{"formula": "Bi2Se3O10", "sg": "#15", "expt.": "volume = 14.59 Å³/atom (173 K, diffraction)", "xc": "r2SCAN", "volume per atom [Å³ per atom]": 15.0}
{"formula": "NaLaIn2I6", "sg": "#146", "xc": "r2SCAN", "c33 [GPa]": 14.08, "c44 [GPa]": 5.09, "Poisson's ratio νH in the Hill approximation": 0.372, "polycrystalline longitudinal elastic wave velocity vl [km/s]": 2.042, "S-wave velocity of the polycrystalline material [km/s]": 0.921, "θD from elastic constants [K]": 86.67}
{"formula": "monoclinic cobalt monogermanide", "sg": "#12", "xc": "MS-PBEl", "remark": "doubtful: it includes the strain energy of another functional's geometry", "enthalpy of formation [eV atom⁻¹]": -0.25}
{"formula": "Pb3ZnSe3Te", "sg": "#6", "xc": "GW (G0W0@PBEsol)", "calculated minimum direct energy gap [eV]": 1.648}
{"formula": "Nb4Si3", "sg": "#139", "xc": "PBEsol", "volume per atom [Å³ per atom]": 15.7}
{"formula": "CuAu-ordered GaP0.5As0.5", "case": "+2% biaxial strain in the (001) plane, other dimensions held", "xc": "PBEsol", "average nearest-neighbor distance ⟨dNN⟩ [Å]": 2.420, "distance from arsenic to the closest atom in its first coordination shell [Å]": 2.463, "distance from As to its farthest first-shell neighbor [Å]": 2.463}
{"formula": "W2RuPt2Si4", "sg": "#156", "xc": "OFR2", "volume per atom [Å³ per atom]": 16.4}
{"formula": "TaV7", "sg": "#139", "xc": "r2SCAN", "lowest Γ-point phonon frequency excluding acoustic modes (imaginary reported as negative) [1/cm]": 118.8}
{"formula": "PdNi2InSb", "sg": "#156", "xc": "HSE06", "enthalpy of formation [eV atom⁻¹]": -0.35}
{"formula": "ordered AlZrSe1.5S1.5", "sg": "#6", "case": "on the lattice of Sc2Zr2Se3S3", "xc": "PBEsol", "θD from elastic constants [K]": 294.9}
{"formula": "ordered TiSn0.5Si1.5C3", "sg": "#1", "xc": "HSE06", "volume per atom [Å³ per atom]": 12.4}
{"formula": "ordered CsK0.5Rb0.5Te3", "sg": "#8", "xc": "PBEsol", "volume per atom [Å³ per atom]": 40.3}